Simulation summary

Compound, Symmetry, System, Method, Remark, Result, expt.
WSiC2, "P3m1, No. 156", "substitutional P on the C site (next to 4 Si), 1 in 16", r²SCAN, -, a 3.143 Å; lattice parameter c 11.15 Å; average of the 4 shortest interatomic distances from the doping site 2.203 Å; volume change per atom 3.025 %, -
Ge, P63/mmc, "Zn substituting for Ge (site 1 of 2), 1 in 36", GGA-PBEsol, "doubtful: the cells may differ in a second way, such as a distortion that only some of them made, so their differences needn't come from the stated change", a 2.967 Å; lattice parameter c 9.654 Å; average of the 12 shortest interatomic distances from the doping site 2.977 Å; volume change per atom -0.334 %, -
niobium gallium carbide MAX phase, -, "substitutional P on the C site, 1 in 8", GGA-PBE, -, a 3.195 Å; lattice parameter c 13.56 Å; average of the 6 shortest interatomic distances from the doping site 2.336 Å; volume change per atom 2.675 %, -
GaAlP2, "R3m, No. 160", "substitutional N on the P site (next to 3 Al and 1 P), 1 in 14", r²SCAN, -, a 3.793 Å; lattice parameter c 19.06 Å; average of the 4 shortest interatomic distances from the doping site 1.961 Å; volume change per atom -4.494 %, -
K5AuAs2, "P63/mmc, No. 194", -, GGA-PBEsol, -, a 5.685 Å; lattice parameter c 19.16 Å; D_calc 3.358 g/cm3; average nearest-neighbor distance ⟨dNN⟩ 2.985 Å; ⟨dNN⟩ for As 2.483 Å, "a = 5.73, c = 19.216 Å (single crystal, single-crystal X-ray diffraction)"
chalcopyrite cadmium germanium diarsenide, -, -, r²SCAN, -, a 5.984 Å; lattice parameter c 11.31 Å, "a = 5.943, c = 11.217 Å (chalcopyrite, 298 K)"
PbF2 (plumbous fluoride), "Immm, No. 71", "substitutional O on the F site, under +1.6% of biaxial strain in the (110) plane, 6.25% O", GGA-PBEsol, -, a 4.050 Å; b lattice parameter 4.234 Å; lattice parameter c 5.987 Å; average of the 4 shortest interatomic distances from the doping site 2.468 Å; volume change per atom -1.003 %, -
TaNb4N5, "P-6m2, No. 187", -, GGA-PBEsol, -, a 2.932 Å; lattice parameter c 14.30 Å, -
L12 LaTl3, Pm-3m, -, GGA-PBEsol, -, a 4.790 Å, a = 4.799 Å (experimental value quoted from Havinga et al. 1970)
CSi2, P3m1, -, GGA-PBE, -, a 3.221 Å; lattice parameter c 8.617 Å, -
AlGaNP, P3m1, -, GGA-PBEsol, -, a 3.499 Å; lattice parameter c 5.819 Å; D_calc 3.813 g/cm3; average nearest-neighbor distance ⟨dNN⟩ 2.034 Å; ⟨dNN⟩ for Al 1.886 Å; ⟨dNN⟩ for Ga 2.097 Å, -
matlockite-type BaFI, P4/nmm, -, GGA-PBEsol, -, a 4.613 Å; lattice parameter c 7.898 Å; D_calc 5.598 g/cm3; average nearest-neighbor distance ⟨dNN⟩ 2.969 Å; min. internuclear distance 2.675 Å, a = 4.66 Å (PbFCl type); BaFI (P4/nmm): density 5.45 g/cm³ (Eu-doped)